Computed values

With SCAN, we obtain for Pb2CdSSe2 [#71] a calculated E_gap of 0.56 eV. With PBE, we obtain for MnFe6Pt [#65] a calculated E_gap of 0.00 eV. With PBE, we obtain for Ba10InAl10Sn [#25] (remark: doubtful: it includes the strain energy of another functional's geometry) a ΔEf of -0.40 eV per atom. Calculations on ordered GaTe0.25Se0.5S0.25 [#156] (P3m1 atomic arrangement with 25% mixed pairs) with PBE0@PBE yield a calculated E_gap of 1.87 eV. Calculations on InGaNAs [#156] with SCAN yield a DOS near EF (about ±0.2 eV) of 0.276 states/eV per atom. Calculations on MnP-type PdSn with AM05 yield a DOS near EF (about ±0.2 eV) of 0.244 states/eV per atom. Calculations on ordered Al0.5In1.5O3 [#146] with PBE yield an a-axis lattice constant of 5.392 Å, a c-axis length of 14.26 Å, a ρ of 6.485 g cm⁻³, an average nearest-neighbor distance ⟨dNN⟩ of 2.017 Å, a min. O–1NN distance of 1.935 Å and a longest O bond length in the first coordination shell of 2.309 Å. With GFN1-xTB (tight binding), we obtain for GeSi2N4 [Pm] (+1.6% uniaxial strain along [001]) a directionally averaged hole effective mass (harmonic mean) of 2.059 m_e, an E_strain of 1.841 meV/atom and an applied uniaxial stress (σ > 0 for tension) of 3.170 GPa. With HSE06@PBE, we obtain for a nanosheet of bismuth(III) selenide an electron affinity χ of 4.91 eV. Calculations on InGa5N6 [#8] (+3% [100] uniaxial strain) with PBE+D3(BJ) yield an effective mass of electrons of 0.13 m_e. Calculations on LuGa3Te4 [#97] with PBE yield a DOS near EF (about ±0.2 eV) of 0.354 states/eV per atom. Calculations on Sn2TiTaO6 [#123] with r2SCAN yield a DOS near EF (about ±0.2 eV) of 0.327 states/eV per atom. In the lab, unstrained Hg6Si2O7 (C2/m) shows a volume of 16.74 Å³/atom (diffraction). With CHGNet 0.3.0 (machine-learned potential), we obtain for edgarbaileyite (Hg6Si2O7) (-1% [010] uniaxial strain) an average volume per atom of 18.6 A^3/atom. With optB88-vdW, we obtain for Mg7S4Se3 [R3m] a directionally averaged hole effective mass (harmonic mean) of 0.795 m_e. Calculations on ordered Ba0.5Sr0.5HfO3 [#123] (-1% [110] uniaxial strain) with PET-OMAD-S+D3(BJ) (machine-learned potential) yield an E_strain of 1.041 meV/atom and an applied uniaxial stress (σ > 0 for tension) of -2.437 GPa. Calculations on ordered In0.25Ga0.75Se0.25S0.75 [#156] with r2SCAN0 yield a calculated E_gap of 2.98 eV.